{"compound": "AlGa₂As₃", "space_group": "Imm2", "system": "+3% uniaxial strain along [010], other dimensions held", "method": "GFN1-xTB (tight binding)", "lowest zone-center optical phonon frequency (negative if imaginary) [1/cm]": 63.32}
{"compound": "Cu₃Se₂Te", "space_group": "P3m1", "system": "+2% biaxial strain in the (0001) plane", "method": "DFT-PBEsol", "atomic volume [A^3/atom]": 20.8}
{"compound": "cubic strontium stannate", "system": "at 10 GPa", "method": "DFT (LDA)", "atomic volume [A^3/atom]": 12.5, "experiment": "SrSnO3 (Pnma) at ambient pressure: volume 13.13 Å³/atom (diffraction)"}
{"compound": "Cu4InGa3O8", "space_group": "P-3m1", "method": "DFT-PBE", "enthalpy of formation [eV per atom]": -1.22}
{"compound": "PbSi₄C₅", "space_group": "R3m", "method": "PET-OMat-S (machine-learned potential)", "remark": "without LO-TO splitting", "highest Γ-point phonon frequency [1/cm]": 899}
{"compound": "Zn₁₀CdCa", "space_group": "P6/mmm", "system": "+3.6% uniaxial strain along [11-20], other dimensions held", "method": "DFT (r2SCAN)", "N(E) within ~0.4 eV of E_F [states/eV per atom]": 0.328, "σ (uniaxial, tension positive) [GPa]": 2.424}
{"compound": "Hf2Zr2TiN5", "space_group": "R-3m", "system": "+0.5% biaxial strain in the (0001) plane", "method": "SevenNet-l3i5 (machine-learned potential)", "strain energy [meV per atom]": 0.746, "mean biaxial stress (tension positive) [GPa]": 2.058}
{"compound": "SnGeSi₂O₈", "space_group": "Pm", "system": "-2% biaxial strain in the (010) plane", "method": "DFT (LDA)", "atomic volume [A^3/atom]": 8.7}
{"compound": "MoWS₄", "system": "nanosheet, -1% uniaxial strain in its plane, at right angles to a shortest lattice vector", "method": "MS2", "electron affinity [eV]": 4.26}
{"compound": "double perovskite MoNiBa₂O₆", "system": "at 4 GPa", "method": "hybrid DFT (HSE06)", "maximum local spin moment [μ_B]": 1.738, "experiment": "MoNiBa2O6 (Fm-3m): ordered moment 2.04 μB (for Ni, by neutron diffraction, on a powder)"}
{"compound": "Mo₃WTe₈", "space_group": "Pmm2", "method": "DFT (LDA)", "calculated smallest valence-to-conduction band gap at the same k-point [eV]": 0.795}
{"compound": "Dion–Jacobson layered perovskite Nb₂LaCsO₇", "method": "DFT-PBE", "remark": "doubtful: it includes the strain energy of another functional's geometry", "enthalpy of formation [eV per atom]": -2.81}
{"compound": "Sn₃TiSe₈", "space_group": "C2/m", "method": "r2SCAN+D3(BJ)", "cell parameter a [angstrom]": 25.29, "lattice constant b [angstrom]": 3.762, "c-axis length [angstrom]": 6.587, "crystal density [g/cm^3]": 5.671, "⟨d_NN⟩ [angstrom]": 2.655, "β angle of the conventional unit cell [deg]": 104.6}
{"compound": "zinc orthostannate", "space_group": "Pbam", "system": "+0.5% biaxial strain in the (001) plane", "method": "DFT (r2SCAN)", "maximum first-shell bond length around oxygen [angstrom]": 2.133, "strain component in the direction normal to (001) [%]": -0.426}
{"compound": "sodium tetrasulfide", "space_group": "P6₃/mmc", "method": "vdW-DF-C09", "N(E) within ~0.2 eV of E_F [states/eV per atom]": 0.779}
{"compound": "GaB₃N₂Sb₂", "space_group": "Pmm2", "method": "DFT (r2SCAN)", "N(E) within ~0.2 eV of E_F [states/eV per atom]": 0.097}